Simulation summary

| crystal | symmetry | case | functional | remark | theoretical energy band gap [eV] | measured |
|---|---|---|---|---|---|---|
| HfN3TiV | No. 156 | -0.8% (0001) biaxial strain | HSE06 | - | 0.00 | - |
| Ba2GeO6Zr | No. 225 | constrained to the Ba2ZrSnO6 lattice | DD-RSH-CAM+SOC | - | 5.78 | - |
| As2BaGeO8 | No. 12 | -1% (001) biaxial strain | HSE12s | - | 5.64 | - |
| BaBrSe | No. 71 | -3% uniaxial deformation along [010] | B3PW91 | - | 2.88 | - |
| Ca4Cl5F3 | No. 6 | - | HSE06 | - | 6.50 | - |
| AsBe2Na2P | No. 187 | - | mTASK | - | 2.47 | - |
| Ag2Au3In | No. 187 | - | HSEsol | - | 0.00 | - |
| CaAuSi | P-6m2 | on the lattice of SrAuSi | LDA | - | 0.00 | - |
| Al3Ga2P3Se3 | No. 25 | - | HSE06 | - | 1.81 | - |
| Cd5S3SeTe | No. 44 | - | HSE06 | - | 1.34 | - |
| zinc silicate phase III | - | - | MGGAC | - | 3.62 | Zn2SiO4 (willemite, R-3): band gap = 5.4 eV |
| AlSb | F-43m | +0.8% biaxial strain in the (110) plane | HSE06 | - | 1.74 | unstrained AlSb (F-43m): band gap = 1.6 eV |
| K2AgSb | Cmcm | - | HSE06 | - | 1.68 | - |
| Al2In4PSb5 | No. 156 | - | PBEsol+D3(BJ) | - | 0.00 | - |
| C2NbTi | No. 160 | constrained to the TiCrC2 lattice | LDA | - | 0.00 | - |
| CN5Ta6 | No. 187 | - | HSE06 | - | 0.00 | - |
| BeHg3S2Se2 | No. 42 | +2% (001) biaxial strain | r²SCANh | - | 1.10 | - |
| FH2K2Rb | No. 139 | +0.75% (001) biaxial strain | MS1 | - | 4.47 | - |
| CuPd2Sn4 | No. 166 | under +3.6% shear between [0001] and [1-100] | HSEsol | - | 0.00 | - |
| Cs3FO4S | No. 215 | - | r2SCAN | - | 5.19 | - |
| CaRaSe2 | No. 166 | constrained to the RaPbSe2 lattice | HISS | - | 3.21 | - |
| B4NbTa | No. 47 | m/n superlattice, m = 1, n = 1 | HSE06 | - | 0.00 | - |
| K2Mg3P4Si | No. 21 | - | r2SCAN | - | 1.59 | - |
| ilmenite nickel titanate | No. 148 | under uniaxial strain of +4.5% in the [1-100] direction, other dimensions fixed | PBEsol | not the ground state | 0.79 | - |
| N3NbTaTi | No. 38 | constrained to the TaNbVN3 lattice | HSE06 | - | 0.00 | - |
| BaAuCuGe2 | I-4m2 | - | HSE03 | - | 0.00 | - |
| D019 Fe3Sn | P63/mmc | -1% uniaxial strain along [1-100] | HSE06 | - | 0.00 | - |
| Ca2SnZn | No. 123 | - | HSE06 | - | 0.00 | - |
| rock-salt YN | Fm-3m | - | TM | - | 0.21 | band gap = 1.5 eV |
| Al3Rh | No. 223 | - | SOGGA11 | - | 0.00 | - |
| Nb2Si2V | No. 127 | - | HSE06 | - | 0.00 | - |
| Ca4HgO5 | No. 87 | constrained to the Cd4HgO5 lattice | OFR2 | - | 1.30 | - |